Task: estimate the SevenNet-0 (machine-learned potential) result for cubic F7Li4Ni in No. 216 (remark: without LO-TO splitting).
Answer: highest phonon wavenumber at q = 0 (without LO–TO splitting) 545 cm⁻¹

Task: estimate the HSE06 hybrid DFT result for tetragonal CdO5Zn4 in No. 119.
Answer: calculated minimum direct energy gap 1.860 eV

Task: estimate the DFT (PBE) result for rhombohedral BiFe2O6Sc in No. 146 ((0001)-layered antiferromagnetic order).
Answer: magnetic moment 0.0 μ_B/atom

Q: What does DFT (PBE) give for LiPt2 in Fd-3m?
A: The GH is 70.85 GPa, the VRH Young's modulus is 181.3 GPa, the elastic modulus C11 is 199.8 GPa, the elastic modulus C12 is 105.8 GPa, the elastic modulus C44 is 93.29 GPa and the Poisson's ratio (Voigt–Reuss–Hill average) is 0.280.

Task: estimate the r2SCAN meta-GGA result for a sheet of ScGe2SbS5 (-2% uniaxial strain along a shortest lattice vector) (remark: doubtful).
Answer: conduction band minimum below the vacuum level 5.6 eV

Q: What does GW (G0W0 from PBE) give for SnSiO4 in Cmmm (+1.5% biaxial strain in the (001) plane, other dimensions held)?
A: The calculated bandgap is 3.7 eV.

Task: estimate the SevenNet-0 (machine-learned potential) result for AgNiZn in P-62m.
Answer: E_form 0.0 eV/atom

Q: What does DFT (PBE) give for tetragonal Ba2MoO8W in No. 82?
A: The mean atomic volume is 17 Å^3/atom.

Q: What does r2SCAN meta-GGA give for InAlP2 in R3m (+2.4% uniaxial strain along [11-20])?
A: The mean atomic volume is 23 Å^3/atom.

Task: estimate the DFT (PBEsol) result for tetragonal In6LaSc in No. 123 ((001) in-plane biaxial strain of +2.4%) (remark: doubtful).
Answer: electronic density of states near the Fermi level (within about 0.2 eV) 0.514 states/eV per atom and strain-induced change in total energy 9.660 meV atom⁻¹

Task: estimate the PET-OMat-S+D3(BJ) (machine-learned potential) result for trigonal CdCu2O4Sn in No. 164.
Answer: mean atomic volume 13 Å^3/atom

Q: What does Tersoff (force field) give for 3C-silicon carbide in No. 216 ((111)-plane biaxial strain: +3%, cell clamped out of plane)?
A: The strain-induced change in total energy is 32.22 meV atom⁻¹ and the avg. in-plane stress (+ = tension) is 16.45 GPa.

Task: estimate the vdW-DF-C09 result for trigonal STaTe3W in No. 156 (at a pressure of 6 GPa).
Answer: mean atomic volume 22 Å^3/atom

Q: What does HSE06 hybrid DFT give for monoclinic Mo3O12W in No. 6?
A: The calculated minimum direct energy gap is 3.535 eV.

Q: What does PBE0@PBE give for monoclinic yttrium oxide in No. 11?
A: The calculated minimum direct energy gap is 5.311 eV.
Experiment gives Y2O3 (Ia-3) a band gap of 5.6 eV (approximate value).

Task: estimate the WC result for CoNi3 in R-3m (-1.5% uniaxial strain along [0001], other dimensions held).
Answer: electronic density of states near the Fermi level (within about 0.2 eV) 1.207 states/eV per atom, avg. Fermi velocity vF 2.968 10⁵ m/s, spin polarisation in the vicinity of the Fermi level -72.81 % and maximum local spin moment 1.657 μ_B
Experiment gives unstrained CoNi3 (alloy, Fm-3m) an ordered moment of 1.9 μB (for Co, neutron diffuse scattering).

Task: estimate the DFT (PBEsol) result for MgZnO2 in R3m.
Answer: E_form -2.1 eV/atom

Q: What does SCAN give for D022 TaAl3 in I4/mmm?
A: The electronic density of states near the Fermi level (within about 0.2 eV) is 0.146 states/eV per atom.

Q: What does DFT-LDA give for orthorhombic GeO6Si2 in No. 21?
A: The calculated bandgap is 4.3 eV.

Task: estimate the PBEsol+U result for trigonal Cd3HgS2Se2 in No. 156.
Answer: mean atomic volume 27 Å^3/atom

Q: What does DFT-LDA give for tetragonal magnesium titanate in No. 99 (remark: doubtful)?
A: The effective mass of electrons is 0.87 m₀.

Task: estimate the DFT (PBEsol) result for hexagonal CoRu2 in No. 189.
Answer: ρ0λ along c 5.613 10⁻¹⁶ Ω m²

Task: estimate the DFT (PBE) result for monoclinic O8P2Zn3 in No. 15 (ε = +2.4% along [001], all other strain components zero).
Answer: effective mass of electrons 0.44 m₀

Q: What does MACE-MPA-0+D3(BJ) (machine-learned potential) give for trigonal C2SiTi in No. 156 ((0001) in-plane biaxial strain of +1%)?
A: The strain-induced change in total energy is 2.855 meV atom⁻¹ and the avg. in-plane stress (+ = tension) is 3.838 GPa.